PBE+U predicts that Sr3FeVO7 in I4mm has a volume per atom of 13.2 A^3/atom.
PBEsol gives AlCl2 in Pnna a volume per atom of 27.8 A^3/atom.
GFN1-xTB (tight binding) predicts that Ti4CN3 in No. 47 (under biaxial strain of +1.5% in the (001) plane) has a volume per atom of 9.5 A^3/atom.
PBEsol gives ScInN2 in No. 166 (under biaxial strain of -0.8% in the (0001) plane) a volume per atom of 11.7 A^3/atom.
MACE-MPA-0 (machine-learned potential) predicts that Pb5C3Ge2 in P3m1 (at 1.5 GPa) has a volume per atom of 22.8 A^3/atom.
LDA gives PbHgSTe in No. 160 a volume per atom of 32.6 A^3/atom.
optB88-vdW gives WS3 in No. 113 a volume per atom of 31.2 A^3/atom.
SCAN predicts that Zr2CS MAX phase in No. 194 (at 2.5 GPa) has a volume per atom of 15.2 A^3/atom. As measured, Zr2CS (P63/mmc) at ambient pressure has a volume of 15.12 Å³/atom (diffraction).
bond-order (force field) predicts that Cd5SeTe4 in No. 160 (under biaxial strain of -2.4% in the (0001) plane) has a volume per atom of 31.7 A^3/atom.
PBEsol gives Sn3Pb3P8 in No. 174 (at 1 GPa) a volume per atom of 21.1 A^3/atom.
PBE predicts that PbSnSbBi in No. 160 (at 1.5 GPa) has a volume per atom of 31.4 A^3/atom.
r2SCAN+D3(BJ) predicts that WReSe2Te2 in No. 187 has a volume per atom of 22.5 A^3/atom.
LDA gives TiMn2 in P63/mmc a volume per atom of 11.9 A^3/atom. Experimentally, it has a volume of 13.38 Å³/atom (diffraction).
PBE gives WRuO4 in No. 65 (under biaxial strain of -1% in the (010) plane) a volume per atom of 10.9 A^3/atom.
PET-OMat-S (machine-learned potential) gives Ru2Rh in No. 63 a volume per atom of 13.8 A^3/atom.
PBEsol gives rocksalt AgCl a volume per atom of 20.2 A^3/atom. Experimentally, AgCl (Fm-3m) has a volume of 21.33 Å³/atom (diffraction).